DFT results

Compound & Symmetry & Theory & Result & measured \\
\hline
(100) pyrite-type MgTe$_{2}$ surface & Pa$\bar{3}$, cubic & DFT (r2SCAN) & semilocal electron affinity 3.85 eV; semilocal ionisation energy 5.29 eV & - \\
rhombohedral Bi6 O12 Os1 & R$\bar{3}$, rhombohedral & DFT (r2SCAN) & density 9.38 g/cm³; energy above competing phases 10 meV/atom; cohesive energy 4.20 eV/atom; states at Fermi level 0.14 per eV per atom & - \\
monoclinic Ba2 Mn1 O3 & C2/c, monoclinic & r2SCAN+U & volume 17.8 Å³/atom & Ba2 Mn1 O3 (Cc): volume = 17.88 Å³/atom (diffraction) \\
Hf5Te4 & I4/m & DFT (r2SCAN) & energy of formation -0.72 eV/atom & - \\